Calculated properties

Mg-Sc-Zn-Ni compound Mg4Sc4ZnNi in #65 / HSE06 / atomic volume 21 A^3/atom
strontium sulfide (SrS4) in #10 / HSE06 (remark: doubtful: it relaxed to a cell whose proportions differ from the given one's by over 8%) / atomic volume 27 A^3/atom
sodium scandium manganese selenide (Na2ScMnSe4) in #10 / HSE06 / atomic volume 22 A^3/atom
KBrF6 in R-3m / HSE06 / atomic volume 16 A^3/atom
potassium silver telluride (KAgTe) in #194 / GGA-PBEsol / atomic volume 31 A^3/atom
IrNiCu2 in P4mm / HSE06 / atomic volume 12 A^3/atom
CaPd2Sn in P4/mmm / LDA / atomic volume 18 A^3/atom
PoCl in #12 / r2SCAN+rVV10 / atomic volume 31 A^3/atom
Mg-Y-Cu-Ni compound Mg3Y6Cu2Ni in #65 / r²SCAN / atomic volume 24 A^3/atom
Mg-Cu-In compound MgCu2In in #225 / PET-OMAD-S (machine-learned potential) / atomic volume 15 A^3/atom
1T-HfSe2 in #164, -1.6% uniaxial deformation along [11-20] / LDA / atomic volume 23 A^3/atom
sodium erbium selenide (NaErSe2) in #166 / PET-OMat-S (machine-learned potential) / atomic volume 26 A^3/atom
Hf-In-Ga compound HfIn2Ga in #119 / HSE06 / atomic volume 21 A^3/atom
InGa5BAs7 in #160 / PET-OMAD-S (machine-learned potential) / atomic volume 22 A^3/atom
Mo-Cr-Mn compound Mo2CrMn3 in #166 / GGA-PBEsol / atomic volume 12 A^3/atom
rock-salt CaO in Fm-3m / GGA-PBEsol / atomic volume 14 A^3/atom [expt.: volume 13.95 Å³/atom (298 K, diffraction)]
scandium indium gallium oxide (Sc4In3GaO12) in #2 / r²SCAN / atomic volume 11 A^3/atom
Ca2SnSiAs4 in #82 / HSE06 / atomic volume 27 A^3/atom
niobium sulfide (NbS2) in #166 / LDA / atomic volume 19 A^3/atom
Ni2CuAl in I4/mmm, +1% biaxial strain in the (001) plane / GGA-PBEsol / atomic volume 11 A^3/atom
Sc-Rh-Pd compound Sc2RhPd in #123 / GGA-PBEsol / atomic volume 17 A^3/atom
La3BiAs2 in Immm / PET-OMAD-S (machine-learned potential) / atomic volume 31 A^3/atom
gold silicide (Au3Si) in #65 / BEEF-vdW (remark: doubtful: it relaxed to a cell whose proportions differ from the given one's by over 8%) / atomic volume 18 A^3/atom
In2SnSTe2 in #156 / SevenNet-0 (machine-learned potential) / atomic volume 29 A^3/atom
indium gallium aluminum selenide (In2GaAlSe4) in #5, biaxially strained by +3% in the (001) plane / LDA / atomic volume 27 A^3/atom
MgGe3S2Se2 in #166 / MACE-MPA-0 (machine-learned potential) / atomic volume 21 A^3/atom
Zr-W-Nb compound ZrWNb2 in #225 / r²SCAN / atomic volume 18 A^3/atom
wolframite InTaO4 in #13, -1% uniaxial deformation along [010] / GGA-PBEsol / atomic volume 12 A^3/atom [expt.: unstrained InTaO4 (P2/c): volume 11.98 Å³/atom (diffraction)]
cadmium mercury zinc selenide (CdHgZn2Se4) in #111 / Stillinger-Weber (force field) / atomic volume 25 A^3/atom
Sr3VBiO8 in R3m / GGA-PBEsol / atomic volume 15 A^3/atom
Mn-In-Al compound MnInAl2 in #139 / r²SCAN / atomic volume 17 A^3/atom
In3Ga2As2Bi3 in R3m / r2SCAN+SOC / atomic volume 32 A^3/atom